r2SCAN+rVV10 predicts that SrAs2S4 (P1) has a density-of-states mass of conduction electrons of 1.1 m0, a N_C (300 K) of 2.7e+19 cm^-3, an energy separation to the next conduction band of 0.54 eV, a m_h of 1.9 m0, an effective hole mass for density of states calculations of 4.2 m0 and a VB effective density of states at 300 K of 2.2e+20 cm^-3.

r2SCAN gives Hf3PdPt12 (P4/mmm) an abs. cross section per particle volume (small sphere in water, 400–700 nm) of 10 μm²/μm³ and an abs. cross section per particle volume (small sphere in water, 700–1350 nm) of 3.8 μm²/μm³.

r2SCAN predicts that Rb4U3O8(AsO4)2 (P2_1/m) has a V_zz(As) of -7.96 ×10²¹ V/m², an EFG asymmetry parameter η at the As site of 0.83, an As quadrupolar coupling constant C_Q (absolute value) of 59.8 MHz and a frequency of the uppermost As NQR line of 33.2 MHz.

r2SCAN gives CaYAg4 (Cmmm) an interband imaginary permittivity ε″ at 0.5 eV of 18, an interband imaginary permittivity ε″ at 0.75 eV of 16, an interband imaginary permittivity ε″ at 1 eV of 15, an interband imaginary permittivity ε″ at 1.25 eV of 20, an interband imaginary permittivity ε″ at 1.5 eV of 20 and an interband imaginary permittivity ε″ at 2 eV of 13.

r2SCAN+rVV10 predicts that Ba2IrSbN (P4/mmm) has a CIELAB lightness of 71, a redness (a*) of 6, a b* (CIELAB color) of 5 and a chroma (C*_ab) of 8.

r2SCAN+rVV10 gives KS3 (P21/c) an atomic volume of 26.6 Å³ per atom.

r2SCAN predicts that Y6C2Te3Se (C2/m) has a D(E_F) of 0.40 per eV per atom.

In the lab, C11H4F3NS (P-1) shows a volume of 11.55 Å³/atom (150 K, diffraction). r2SCAN+rVV10 gives C11H4F3NS (P-1) an atomic volume of 11.1 Å³ per atom.

r2SCAN+U+rVV10 predicts that NaSrFe2Cl8 (C2/m) has an avg. Bader charge (Na) of 0.89 e, an avg. Bader charge (Sr) of 1.65 e, an avg. Bader charge (Fe) of 1.51 e and an avg. Bader charge (Cl) of -0.69 e.

r2SCAN gives LaAcN2 (R-3m) a density-of-states mass of conduction electrons of 0.73 m0, a N_C (300 K) of 1.6e+19 cm^-3, an energy separation to the next conduction band of 3.36 eV, a m_h of 0.66 m0, an effective hole mass for density of states calculations of 2.1 m0 and a VB effective density of states at 300 K of 7.8e+19 cm^-3.

r2SCAN gives Sr8PdIn2 (C2/m) a saturation magnetic polarisation J_s of 0.018 T and a spin polarization ratio at the Fermi level of 21 %.

r2SCAN+SOC predicts that CsH5I2O6F4 (P2_1/c) has a VB spin splitting of 0.00 meV, a valence-band spin-splitting coefficient α of 0.00 eV Å, a conduction-band spin splitting of 0.00 meV and a coefficient α of the linear-in-k spin splitting in the conduction band of 0.00 eV Å.

r2SCAN predicts that TiIr3Ga2 (P4/mmm) has a mean Bader basin volume V_Bader of Ti of 9.0 Å3, a mean Bader basin volume V_Bader of Ir of 18.9 Å3 and a mean Bader basin volume V_Bader of Ga of 9.8 Å3.

r2SCAN predicts that FeCoRh (I4mm) has an avg. Bader charge (Fe) of 0.48 e, an avg. Bader charge (Co) of 0.08 e and an avg. Bader charge (Rh) of -0.56 e.

r2SCAN gives Mg7Zn (I4/mmm) an avg. Bader charge (Mg) of 0.45 e and an avg. Bader charge (Zn) of -3.12 e.

In the lab, Tl5Te3 (I4/mcm) shows a band gap of 0 eV (body-centered tetragonal, a metal, no gap). HSE06 gives Tl5Te3 (I4/mcm) a calculated VBM–CBM gap of 0.00 eV.